ZrGa3 in I4/mmm | SevenNet-0 (machine-learned potential) | volume 17.6 Å³/atom; vs expt.: volume 17.21 Å³/atom (diffraction)
InN (10-10) surface, 12.2 Å thick | r2SCAN+D3(BJ) (remark: doubtful: it includes the strain energy of another functional's geometry) | surface energy 1.61 J/m2
Ru2Cu3Al5 in C2/m | MACE-MPA-0 (machine-learned potential) | volume 13.3 Å³/atom
ordered Mg0.25Zn0.75O (100) surface in Imm2, 8.6 Å thick | DFT (PBEsol) | calculated band gap 1.28 eV; vs expt.: Mg0.25Zn0.75O (alloy, wurtzite, P63mc): band gap 3.8 eV (film, 300 K, optical absorption)
Sc3AlIn2N6 in C2/m | MACE-MPA-0 (machine-learned potential) | volume 11.4 Å³/atom
MoSSe in Pnma, sheet, 4 layers | r2SCAN+D3(BJ)-ATM | ionization energy 5.34 eV
HfMoSi (001) surface in Pnma, 12.2 Å thick | DFT (PBEsol) | work function 4.35 eV
α-Ti (0001) surface, 20.9 Å thick | DFT (PBE) | surface energy 1.95 J/m2; vs expt.: Ti (P63/mmc): mean surface energy 1.7 J/m²
ordered Ca2Si0.5Ge0.5 (101) surface in P4/mmm, 16.4 Å thick | PBE0@PBE | ionization energy 3.41 eV
Al3As2PO12 in C2 | DFT (PBE) (remark: doubtful) | hole mass (harmonic mean over directions) 8.371 m_e
TiPBr in P3m1, free-standing 2D crystal, N = 3 layers | PET-OMat-S+D3(BJ) (machine-learned potential) | cleavage energy 0.51 J/m2
ScGe (010) surface in Cmcm, 5.1 Å thick | PET-OMAD-S (machine-learned potential) | surface energy 1.06 J/m2
LaLu5Al2O12 in Cm | DFT (PBEsol) | mean electron mass 0.39 m_e
ordered AlP0.6As0.4 in I-4m2, neutral antisite aluminum on the phosphorus sublattice (site 1 of 2), 50-atom supercell | r2SCAN meta-GGA | calculated widest gap near the Fermi level 0.431 eV | calculated gap between filled and empty levels 0.431 eV
CuO (101) surface in P42/mmc, 7.7 Å thick | PBEsol+D3(BJ) | work function 5.10 eV; vs expt.: CuO (tenorite, C2/c): work function 5.3 eV
TiAl3 in C2/m, neutral titanium vacancy, 24-atom supercell | r2SCAN meta-GGA | density of states within about 0.4 eV of the Fermi level 0.578 states/eV per atom